Simulation summary

V6Fe5MgO24 (P1)
functional: r2SCAN+U
remark: the magnetic order is undecided
largest atom-resolved magnetic moment: 3.97 μB
energy of the lowest non-ferromagnetic order relative to the ferromagnetic state: -6 meV per magnetic atom

SD-Li2PO2N, (100) slab
functional: r2SCAN
VBM depth below vacuum: 5.30 eV

alpha-GaO2H
functional: HSE06
computed energy band gap: 5.56 eV
experimental value: GaO2H (Pnma): band gap 4.9 eV (nanostructure, UV-vis absorption)

Cr2Rb2O7 (C2/c), (100) slab
functional: r2SCAN
remark: on (100), nearest to O
ΔE‡_diss from H2(g) (r²SCAN): 1.34 eV
r2SCAN energy of H2 fragments coadsorbed on neighboring sites: 0.07 eV
E_TS(H2 dissociation, r²SCAN): 1.34 eV